DFT results

Formula, Space group, System, Method, Remark, Result, expt.
MnRe2O8, P-3m1, +1.5% equibiaxial strain in (0001), r2SCAN+rVV10, not the ground state, unit-cell edge length a 5.911 angstrom; nearest-neighbor distance averaged over all atoms 1.760 angstrom; minimum first-shell distance around Mn 2.110 angstrom; longest Mn bond length in the first coordination shell 2.110 angstrom, "unstrained MnRe2O8 (P-3m1): a = 5.866 Å (single crystal, 295 K, single-crystal X-ray diffraction)"
Ba2PtFeZn6, Fm-3m, pressurized to 2 GPa, DFT-r2SCAN, -, unit-cell edge length a 9.531 angstrom; mass density 7.042 g/cm³; nearest-neighbor distance averaged over all atoms 2.525 angstrom; minimum first-shell distance around Pt 2.475 angstrom; longest Pt bond length in the first coordination shell 2.475 angstrom; volume change -2.755 %, -
Zr6ZnSb2, P-62m, -, DFT-r2SCAN, -, unit-cell edge length a 7.700 angstrom; c 3.851 angstrom; mass density 7.191 g/cm³; nearest-neighbor distance averaged over all atoms 2.866 angstrom; minimum first-shell distance around Zr 2.688 angstrom; longest Zr bond length in the first coordination shell 3.327 angstrom, -
SiSe2, P-3m1, uniaxial strain ∥ [11-20]: -3%, HSE06+D3, -, unit-cell edge length a 3.448 angstrom; c 6.277 angstrom; mass density 4.870 g/cm³; nearest-neighbor distance averaged over all atoms 2.416 angstrom; minimum first-shell distance around Se 2.416 angstrom; longest Se bond length in the first coordination shell 2.460 angstrom, unstrained SiSe2 (Ibam): density = 3.65 g/cm³
Au5Cu3, I4mm, pressurized to 4 GPa, DFT-r2SCAN, -, unit-cell edge length a 3.982 angstrom; c 15.13 angstrom; mass density 16.27 g/cm³; nearest-neighbor distance averaged over all atoms 2.653 angstrom; minimum first-shell distance around Cu 2.573 angstrom; longest Cu bond length in the first coordination shell 2.816 angstrom, -
Li10Zn4O9, P42/nmc, +1% biaxial strain in the (001) plane, DFT-HSE06, -, unit-cell edge length a 9.783 angstrom; c 4.589 angstrom; mass density 3.591 g/cm³; nearest-neighbor distance averaged over all atoms 1.929 angstrom; minimum first-shell distance around Zn 1.981 angstrom; longest Zn bond length in the first coordination shell 2.010 angstrom, -
Ba2Au3, R-3m, -, DFT-r2SCAN, -, unit-cell edge length a 4.811 angstrom; c 23.98 angstrom; mass density 8.970 g/cm³; nearest-neighbor distance averaged over all atoms 3.140 angstrom, -
ordered SnS1.5Se0.5, P-1, -2.4% equibiaxial strain in (001), r2SCAN+D3(BJ), -, unit-cell edge length a 6.324 angstrom; lattice constant b 7.221 angstrom; c 7.402 angstrom; mass density 4.910 g/cm³; nearest-neighbor distance averaged over all atoms 2.569 angstrom; minimum first-shell distance around Se 2.660 angstrom, -
LuAlB2O6, R-3, +1.6% equibiaxial strain in (0001), DFT-HSE06, -, unit-cell edge length a 4.751 angstrom; c 14.90 angstrom; mass density 5.463 g/cm³; nearest-neighbor distance averaged over all atoms 1.526 angstrom; minimum first-shell distance around B 1.381 angstrom; longest B bond length in the first coordination shell 1.381 angstrom, -
C12H8Br2AuN4, P-1, pressurized to 5 GPa, r2SCAN+D3(BJ), -, unit-cell edge length a 6.401 angstrom; lattice constant b 6.929 angstrom; c 7.581 angstrom; mass density 3.381 g/cm³; nearest-neighbor distance averaged over all atoms 1.279 angstrom; minimum first-shell distance around H 1.077 angstrom, -
SrTa4O11, P6322, -, DFT-r2SCAN, -, unit-cell edge length a 6.274 angstrom; c 12.38 angstrom; mass density 7.772 g/cm³; nearest-neighbor distance averaged over all atoms 2.015 angstrom; minimum first-shell distance around Sr 2.530 angstrom; longest Sr bond length in the first coordination shell 2.671 angstrom, "a = 6.254, c = 12.332 Å (295 K, diffraction)"
C6Cl2N2S4, P21/c, -, r2SCAN+D3(BJ), -, unit-cell edge length a 3.823 angstrom; lattice constant b 7.921 angstrom; c 15.47 angstrom; mass density 2.132 g/cm³; nearest-neighbor distance averaged over all atoms 1.490 angstrom; β (conventional cell) 95.95 deg, "a = 3.85, b = 7.958, c = 15.528 Å (293 K, X-ray diffraction, on the paper's own axes)"
Fe2B, I4/mcm, +1.2% biaxial strain in the (001) plane, DFT-PBEsol, -, unit-cell edge length a 5.047 angstrom; c 4.128 angstrom; mass density 7.736 g/cm³; nearest-neighbor distance averaged over all atoms 2.121 angstrom; minimum first-shell distance around B 2.064 angstrom; longest B bond length in the first coordination shell 2.149 angstrom, "unstrained Fe2B (I4/mcm): density = 7.3 g/cm³ (298 K); unstrained Fe2B (body-centered tetragonal, I4/mcm): a = 5.11 Å"
Pd5Ag2As, I4/mmm, -, DFT-r2SCAN, -, unit-cell edge length a 4.211 angstrom; c 14.11 angstrom; mass density 10.92 g/cm³; nearest-neighbor distance averaged over all atoms 2.701 angstrom; minimum first-shell distance around As 2.661 angstrom; longest As bond length in the first coordination shell 2.978 angstrom, -
SnSb2O6, C2/c, -0.8% equibiaxial strain in (001), DFT-r2SCAN, -, unit-cell edge length a 17.06 angstrom; lattice constant b 4.813 angstrom; c 5.547 angstrom; mass density 6.684 g/cm³; nearest-neighbor distance averaged over all atoms 1.973 angstrom; minimum first-shell distance around O 1.902 angstrom, -
V3PbC, Cmcm, at 16 GPa, DFT-r2SCAN, -, unit-cell edge length a 3.044 angstrom; lattice constant b 10.94 angstrom; c 7.829 angstrom; mass density 9.478 g/cm³; nearest-neighbor distance averaged over all atoms 2.130 angstrom; minimum first-shell distance around C 1.974 angstrom, -
Zn7S5SeTe, R3m, -, DFT-r2SCAN, -, unit-cell edge length a 3.911 angstrom; c 67.31 angstrom; mass density 4.606 g/cm³; nearest-neighbor distance averaged over all atoms 2.361 angstrom, -
CuBeSe2, I-42d, uniaxial strain ∥ [110]: -0.5%, DFT-r2SCAN, -, unit-cell edge length a 5.348 angstrom; c 10.45 angstrom; mass density 5.122 g/cm³; nearest-neighbor distance averaged over all atoms 2.265 angstrom; minimum first-shell distance around Cu 2.369 angstrom; longest Cu bond length in the first coordination shell 2.370 angstrom, -
Cu8Ga, I4/mmm, uniaxial strain ∥ [001]: +1%, DFT-r2SCAN, -, unit-cell edge length a 7.597 angstrom; c 3.684 angstrom; mass density 9.030 g/cm³; nearest-neighbor distance averaged over all atoms 2.516 angstrom; minimum first-shell distance around Cu 2.504 angstrom; longest Cu bond length in the first coordination shell 2.580 angstrom, -
CuCN2, R-3m, uniaxial strain ∥ [0001]: -3%, DFT-r2SCAN, -, unit-cell edge length a 3.207 angstrom; c 13.54 angstrom; mass density 4.278 g/cm³; nearest-neighbor distance averaged over all atoms 1.452 angstrom; minimum first-shell distance around N 1.230 angstrom; longest N bond length in the first coordination shell 1.230 angstrom, -
Pt3Cu2, R-3m, -, DFT-r2SCAN, -, unit-cell edge length a 2.721 angstrom; c 32.67 angstrom; mass density 16.94 g/cm³; nearest-neighbor distance averaged over all atoms 2.630 angstrom, -
TaPt2S4Te2, C2/m, +4.5% equibiaxial strain in (001), DFT-r2SCAN, -, unit-cell edge length a 19.51 angstrom; lattice constant b 3.782 angstrom; c 6.090 angstrom; mass density 7.084 g/cm³; nearest-neighbor distance averaged over all atoms 2.509 angstrom; minimum first-shell distance around S 2.413 angstrom, -
87R-SiC, -, uniaxial strain ∥ [1-100]: +0.75%, DFT-HSE06, -, unit-cell edge length a 3.090 angstrom; c 218.5 angstrom; mass density 3.221 g/cm³; nearest-neighbor distance averaged over all atoms 1.884 angstrom; minimum first-shell distance around Si 1.883 angstrom; longest Si bond length in the first coordination shell 1.891 angstrom, "unstrained SiC (75R, R3m): a = 3.08, c = 188.9 Å; unstrained SiC (α (mainly 6H), P63mc): density = 3216 kg/m³, or 3.216 g/cm³ (ceramic, hot-pressed, Al-based sintering aid)"
Ti5Pt, Cmmm, +2% uniaxial strain along [010], DFT-r2SCAN, -, unit-cell edge length a 4.364 angstrom; lattice constant b 14.04 angstrom; c 3.243 angstrom; mass density 7.260 g/cm³; nearest-neighbor distance averaged over all atoms 2.728 angstrom; minimum first-shell distance around Ti 2.718 angstrom, -
beta-BBO (BaB2O4), -, uniaxial strain ∥ [0001]: +2%, DFT-r2SCAN, -, unit-cell edge length a 12.54 angstrom; c 12.96 angstrom; mass density 3.779 g/cm³; nearest-neighbor distance averaged over all atoms 1.532 angstrom; minimum first-shell distance around O 1.318 angstrom; longest O bond length in the first coordination shell 1.415 angstrom, "unstrained BaB2O4 (β, R3c): a = 12.532, c = 12.712 Å, density = 3.84 g/cm³ (single crystal)"
Ru5NiSi6, C2/m, uniaxial strain ∥ [010]: -2%, DFT-r2SCAN, -, unit-cell edge length a 12.39 angstrom; lattice constant b 4.033 angstrom; c 7.147 angstrom; mass density 8.312 g/cm³; nearest-neighbor distance averaged over all atoms 2.474 angstrom; minimum first-shell distance around Ni 2.460 angstrom, -
BaPd2S4, P21/m, -1.6% equibiaxial strain in (001), DFT-r2SCAN, -, unit-cell edge length a 6.642 angstrom; lattice constant b 6.708 angstrom; c 7.410 angstrom; mass density 5.130 g/cm³; nearest-neighbor distance averaged over all atoms 2.379 angstrom; minimum first-shell distance around Pd 2.323 angstrom, -
ScHf5N6, C2/m, pressurized to 4 GPa, DFT-r2SCAN, -, unit-cell edge length a 5.497 angstrom; lattice constant b 9.514 angstrom; c 5.496 angstrom; mass density 12.52 g/cm³; nearest-neighbor distance averaged over all atoms 2.238 angstrom; average Hf-site bond length (6 nearest neighbors) 2.242 angstrom, -
InAlPAs, Pmm2, -, DFT-PBEsol, -, unit-cell edge length a 4.068 angstrom; lattice constant b 4.094 angstrom; c 5.771 angstrom; mass density 4.280 g/cm³; nearest-neighbor distance averaged over all atoms 2.451 angstrom; minimum first-shell distance around In 2.544 angstrom, -
Ba2CaTaO6, C2/m, +1% biaxial strain in the (001) plane, DFT-r2SCAN, -, unit-cell edge length a 10.52 angstrom; lattice constant b 6.064 angstrom; c 6.037 angstrom; mass density 6.297 g/cm³; nearest-neighbor distance averaged over all atoms 2.174 angstrom; minimum first-shell distance around Ta 1.992 angstrom, -
titanite-type CaGe2O5, C2/c, -, DFT-r2SCAN, -, unit-cell edge length a 6.565 angstrom; lattice constant b 8.809 angstrom; c 6.896 angstrom; mass density 4.807 g/cm³; nearest-neighbor distance averaged over all atoms 1.842 angstrom; β (conventional cell) 113.2 deg, CaGe2O5 (phase not stated): density = 4.86 g/cm³
RuCrSb2, Pmc21, ↑↑ spin arrangement, DFT-PBEsol, -, unit-cell edge length a 3.873 angstrom; lattice constant b 6.441 angstrom; c 5.897 angstrom; mass density 8.952 g/cm³; nearest-neighbor distance averaged over all atoms 2.603 angstrom, -